Calculated properties

Formula & Symmetry & Functional & Bulk modulus B [GPa] & experiment \\
\hline
LiInW2O8 & C2/c & r2SCAN & 98.2 & - \\
monoclinic BiInS3 & P2_1/m, no. 11 & r2SCAN+rVV10 & 37.6 & - \\
orthorhombic La4PdAg3 & Pmm2, no. 25 & r2SCAN & 53.1 & - \\
cubic YPd6O8 & Fm-3m, no. 225 & r2SCAN & 157 & - \\
eta-carbide-type Mo3Co3N & - & r2SCAN & 258 & bulk modulus 350 GPa (powder, X-ray diffraction in a diamond anvil cell) \\
perovskite RbYbF3 & - & r2SCAN & 55.6 & - \\
AgInW2O8 & P2/c & r2SCAN & 110 & - \\